{"compound": "monoclinic Rb₂CaMn₂Te₄", "space_group": "C2/m, no. 12", "system": "lattice parameters set to Cs₂CaMn₂Te₄ values", "method": "r²SCAN", "theoretical band gap Eg [eV]": 1.99}
{"compound": "tetragonal KBiSe₂", "space_group": "P4/mbm, no. 127", "experiment": "KBiSe2 (R-3m): band gap 1.09 eV (powder, diffuse reflectance)", "method": "HSE06", "theoretical band gap Eg [eV]": 0.00}
{"compound": "tetragonal CrMnPt₄Al₂", "space_group": "P4/mmm, no. 123", "method": "HSE06", "remark": "not the ground state", "theoretical band gap Eg [eV]": 0.00}
{"compound": "Zr2VAl3", "space_group": "R-3m", "system": "spins alternating (0001) planes", "method": "r2SCAN-L", "theoretical band gap Eg [eV]": 0.00}
{"compound": "monoclinic C₆H₈Cl₂N₂Ni", "space_group": "P2/c, no. 13", "system": "external pressure of 3 GPa", "method": "LDA", "theoretical band gap Eg [eV]": 0.51}
{"compound": "monoclinic Sn₂Ge₂SeSTe₂", "space_group": "Pm, no. 6", "system": "external pressure of 3 GPa", "method": "HSE06", "theoretical band gap Eg [eV]": 0.31}
{"compound": "stannite-type Cu₂HgSnSe₄", "system": "+2.4% biaxial strain parallel to (001), zero out-of-plane strain", "experiment": "unstrained Cu2HgSnSe4 (tetragonal, I-42m): band gap 0.17 eV", "method": "HSE06", "theoretical band gap Eg [eV]": 0.20}
{"compound": "tetragonal ordered BaSe₀.₈Te₀.₂", "space_group": "I4/m, no. 87", "method": "sX-LDA", "theoretical band gap Eg [eV]": 2.26}
{"compound": "triclinic Ag₂Mo₂O₇", "system": "biaxially strained by -2% in the (100) plane", "experiment": "unstrained Ag2Mo2O7 (P-1): band gap 2.63 eV (diffuse reflectance)", "method": "r2SCAN+rVV10", "theoretical band gap Eg [eV]": 1.65}
{"compound": "Al6Si5", "space_group": "R-3c", "method": "QSGW", "theoretical band gap Eg [eV]": 1.05}
{"compound": "tetragonal Mn₅Fe₂Co₃", "space_group": "P4/mmm, no. 123", "system": "biaxially strained by +2% in the (100) plane", "method": "LDA", "theoretical band gap Eg [eV]": 0.00}
{"compound": "monoclinic CaSeF", "space_group": "C2/m, no. 12", "method": "HSEsol+SOC", "theoretical band gap Eg [eV]": 3.24}
{"compound": "Al4CO4", "space_group": "Cmc21", "system": "+6.75% shear strain between [010] and [100]", "method": "evGW0@r2SCAN", "theoretical band gap Eg [eV]": 6.23}
{"compound": "tetragonal MgSnF₆", "space_group": "P4/mmm, no. 123", "system": "ordered P4/mmm structure with 33% unlike-atom pairs", "method": "PBEsol+D3", "theoretical band gap Eg [eV]": 0.00}
{"compound": "hexagonal ScAuGa", "space_group": "P6̄2m, no. 189", "method": "HSE12s", "theoretical band gap Eg [eV]": 0.00}
{"compound": "TiMnCrO6", "space_group": "P312", "system": "+3.6% shear strain between [0001] and [1-100]", "method": "HSE06", "remark": "not the ground state", "theoretical band gap Eg [eV]": 1.82}
{"compound": "monoclinic C₂H₆Zn", "space_group": "P2₁/c, no. 14", "method": "SCAN+rVV10", "theoretical band gap Eg [eV]": 4.66}
{"compound": "Ge2Sb4SeTe7", "space_group": "Pm", "system": "+3.38% shear strain between [010] and [001]", "method": "HSE06", "theoretical band gap Eg [eV]": 0.38}
{"compound": "trigonal Y₂Co₄In₃", "space_group": "P3̄m1, no. 164", "method": "r²SCAN", "theoretical band gap Eg [eV]": 0.00}
{"compound": "cubic HfPtNi₄", "space_group": "F4̄3m, no. 216", "system": "applied [001]–[110] shear of +1.12%", "method": "vdW-DF2", "theoretical band gap Eg [eV]": 0.00}
{"compound": "stannite-type Cu₂ZnGeSe₄", "system": "biaxially strained by +0.75% in the (110) plane", "experiment": "unstrained Cu2ZnGeSe4 (phase not stated): band gap 1.63 eV (direct)", "method": "PBE0-1/3", "theoretical band gap Eg [eV]": 2.16}
{"compound": "rhombohedral Mg₂SnHg₂S₅", "space_group": "R3m, no. 160", "method": "WC", "theoretical band gap Eg [eV]": 0.00}
{"compound": "trigonal AgGaP₂Se₆", "space_group": "P3̄1c, no. 163", "system": "biaxially strained by -0.5% in the (0001) plane", "experiment": "unstrained AgGaP2Se6 (α, orthorhombic, Pbca): band gap 2.6 eV", "method": "HSE06+D3", "theoretical band gap Eg [eV]": 1.51}
{"compound": "trigonal MgP₂O₆", "space_group": "P3̄1m, no. 162", "method": "PBEsol+D3(BJ)", "theoretical band gap Eg [eV]": 6.40}
{"compound": "monoclinic VSnTiS₆", "space_group": "Cm, no. 8", "method": "rev-vdW-DF2", "theoretical band gap Eg [eV]": 0.00}
{"compound": "trigonal CdHgSTe", "space_group": "P3m1, no. 156", "method": "r²SCAN", "theoretical band gap Eg [eV]": 0.00}
{"compound": "orthorhombic ordered Hf₀.₅Zr₀.₅O₂", "space_group": "Cmmm, no. 65", "method": "TM", "theoretical band gap Eg [eV]": 3.67}
{"compound": "monoclinic La₂TaNbO₈", "space_group": "C2, no. 5", "system": "biaxially strained by -0.8% in the (100) plane", "method": "evGW0@r2SCAN", "theoretical band gap Eg [eV]": 5.88}
{"compound": "tetragonal FeCoPd₆", "space_group": "P4/mmm, no. 123", "system": "external pressure of 2.5 GPa", "method": "LDA", "theoretical band gap Eg [eV]": 0.00}
{"compound": "monoclinic CoPdB₂", "space_group": "P2₁/c, no. 14", "system": "-1% uniaxial deformation along [010]", "method": "BEEF-vdW", "theoretical band gap Eg [eV]": 0.00}
{"compound": "tetragonal Tl₂MnSnTe₄", "space_group": "I4̄2m, no. 121", "system": "biaxially strained by +1% in the (001) plane", "method": "GW (G0W0@r2SCAN)", "theoretical band gap Eg [eV]": 1.14}
{"compound": "Ba2Nb5O9", "space_group": "P4/mmm", "system": "+2.25% biaxial strain in the (100) plane, other dimensions held", "method": "PBEsol", "theoretical band gap Eg [eV]": 0.00}